First-principles data

## Cd₂PI in P3m1
PBEsol results
K0: 28 GPa

## Ga3Al3As3SbP2 in P31m
PBEsol results
K0: 72 GPa

## Sc₂YInO₆ in R3
LDA results
K0: 178 GPa

## CdHgTe2 in P-4m2
PBE+D4 results
K0: 38 GPa

## CsRbPdBrCl₅ in Imm2
PET-OMAD-S+D3(BJ) (machine-learned potential) results
K0: 17 GPa

## In₆Se₅S in Cm
SevenNet-l3i5+D3(BJ) (machine-learned potential) results
K0: 22 GPa

## Y₂Sc₂InN₅ in I4mm
MACE-MPA-0+D3(BJ) (machine-learned potential) results
K0: 180 GPa

## Li₂CuVS₄ in P4̄2m
PET-OMAD-S (machine-learned potential) results
K0: 18 GPa

## rock-salt ScN in Fm-3m
r2SCAN results
K0: 212 GPa
observed: bulk modulus = 221 GPa (powder, synchrotron XRD in a diamond anvil cell to 53.9 GPa)

## ordered Sc₀.₈Al₀.₁Ga₀.₁N in P1̄
SevenNet-0 (machine-learned potential) results
K0: 206 GPa

## rocksalt CaS
PET-MAD-S 1.6+D3(BJ) (machine-learned potential) results
K0: 62 GPa
observed: bulk modulus = 64 GPa

## Mn in Fm-3m
LDA results
remark: doubtful
K0: 332 GPa
observed: Mn (I-43m): bulk modulus = 123.56 GPa (298 K)

## SrLiAl in P6₃/mmc
SevenNet-l3i5 (machine-learned potential) results
K0: 23 GPa

## SnPb₃O₄ in I4mm
PBE+D3(BJ) results
K0: 33 GPa

## ordered BiBr₁.₅I₁.₅ in Cm
MACE-MPA-0+D3(BJ) (machine-learned potential) results
K0: 8 GPa

## sphalerite-type CdTe
AM05 results
K0: 39 GPa
observed: bulk modulus = 42.4 GPa